| Formula | Space group | Case | experiment | Functional | Remark | Result |
|---|---|---|---|---|---|---|
| CuPt-ordered In0.5Ga0.5Sb | - | - | - | LDA (VWN) | - | density of states at the Fermi level 0.018 states/eV per atom |
| AuCl | - | two-dimensional (2D) nanosheet | - | PBE0@PBE | - | ionization potential 6.79 eV |
| SnInAg2 | P3m1, trigonal | -1.6% biaxial strain in the (0001) plane | - | GGA-PBEsol | - | mean in-plane stress, positive in tension -2.289 GPa |
| PbSnSbCl | Amm2 | - | - | PET-OMAD-S (machine-learned potential) | - | volume 29.1 Å³/atom |
| GeSi2O6 | C222, orthorhombic | - | - | GGA-PBEsol | - | electron effective mass 0.65 m_e |
| Sc2AlN3 | C2/m | - | - | SevenNet-0 (machine-learned potential) | - | bulk modulus 239 GPa |
| Cd4Hg4S7Se | Pm | - | - | GGA-PBEsol | - | lattice constant a 6.795 Å; lattice constant b 4.170 Å; lattice constant c 14.43 Å; density 6.317 g/cm³; mean distance to the nearest neighbour 2.540 Å; β of the conventional cell 90.02 ° |
| Fe3Al | Fm-3m | at 2.5 GPa | - | r²SCAN | doubtful | lowest optical phonon at the zone centre (negative if imaginary) 189.5 cm⁻¹ |
| CdZnSSe | P3m1 | - | - | DFT-LDA | - | electron effective mass 0.08 m_e |
| Ni2CoPd | P4/mmm | - | - | EAM (force field) | - | volume 12.1 Å³/atom |
| ilmenite CdSnO3 | R-3 | - | - | GGA-PBEsol | - | energy relative to the Cm structure -116.7 meV/atom |
| ordered W0.5Mo0.5S2 | P-6m2, hexagonal | - | W0.5Mo0.5S2 (alloy, P63/mmc): smallest direct gap 1.85 eV (photoluminescence) | GGA-PBEsol | - | calculated smallest direct gap 1.563 eV |
| L12 Pt3Ni | Pm-3m | - | - | GGA-PBE | not the ground state | lattice constant a 3.876 Å; density 18.36 g/cm³; mean distance to the nearest neighbour 2.741 Å |
| Laves phase Bi2K | - | +1.2% biaxial strain in the (001) plane | - | r²SCAN | doubtful: the k-mesh, or the interpolation on it, may be too coarse | volume 36.2 Å³/atom |
| K3Cl2Br | I4/mmm, tetragonal | - | - | PBE0@PBE | - | calculated band gap 6.77 eV |
| GaSc3B | Pm-3m, cubic | at 6 GPa | - | r²SCAN | - | volume 18.5 Å³/atom |